First-principles data

compound, space group, method, formation energy [eV/atom], experimental value
Y2K2As2O, I4/mmm, r²SCAN, -1.75, -
Rh6SrSiSb3, P-6m2, r²SCAN, -0.69, -
MoNbKO6, Cm, r²SCAN, -2.46, -
NbNa3S4, I-43m, r2SCAN+D3, -1.30, -
Mg2Lu Laves phase, -, r²SCAN, -0.05, -
Nb2ReRh, Fm-3m, r²SCAN, -0.26, -
CuK2BAs2, C2/m, r2SCAN+rVV10, -0.14, -
SbCl3, P6_3/mmc, HSE06+D3, -0.81, "SbCl3 (orthorhombic, Pnma): formation enthalpy -383 kJ/mol"
Rh6CaP4, P-6m2, PBE, -0.85, -
PdRbH2, P4/mmm, r²SCAN, -0.24, -
LaB2, P6/mmm, PBEsol, -0.27, -
LiPt2Ga4, R-3m, r²SCAN, -0.66, -
HgMg3, P6_3/mmc, r2SCAN+rVV10, -0.15, "HgMg3 (phase not stated): formation enthalpy -84.5 kJ/mol (298 K, Knudsen effusion mass spectrometry)"
Cu2ZnGeSe4, I-4, r2SCAN+rVV10, -0.42, -
CaZnF4, I41/a, vdW-DF3-opt2, -3.27, -
CsSbO2, C2/c, r²SCAN, -1.63, -
Ti2Pb3O7, Imm2, r2SCAN+rVV10, -2.34, -
Pb2CaS3, P-3m1, r²SCAN, -1.25, -
BiHgK, P3m1, r2SCAN+rVV10, -0.34, -
Cu2SrSi2, I4/mmm, r²SCAN, -0.38, -
zinc-blende ZnSe, F-43m, r2SCAN+rVV10, -0.83, formation enthalpy -163 kJ/mol (298 K)
La3Ta2N6, I4/mmm, r²SCAN, -1.64, -
layered perovskite Ta2SrLi2O7, I4/mmm, r²SCAN, -3.05, -
CuNaS, Pnma, r2SCAN+rVV10, -0.74, -
LaTe2, P4/nmm, r²SCAN, -1.62, -
Ga2SrTe4, I422, HSE06, -0.88, -
GaMnNi2, I4/mmm, r²SCAN, -0.39, "GaMnNi2 (Fm-3m): formation enthalpy -119 kJ/mol, or -0.309 eV per atom (give or take 0.04, by high-temperature direct reaction calorimetry)"
AgZnF3, Pm-3m, r²SCAN, -2.00, -
CsBr4Cl, Pnma, r2SCAN+rVV10, -0.80, -
NaCs3Se2, Cmcm, r²SCAN, -1.20, -
Ru3Sc4Cl2, I4/mmm, r2SCAN+rVV10, -1.07, -
MgKP, P4/nmm, r2SCAN+rVV10, -0.82, -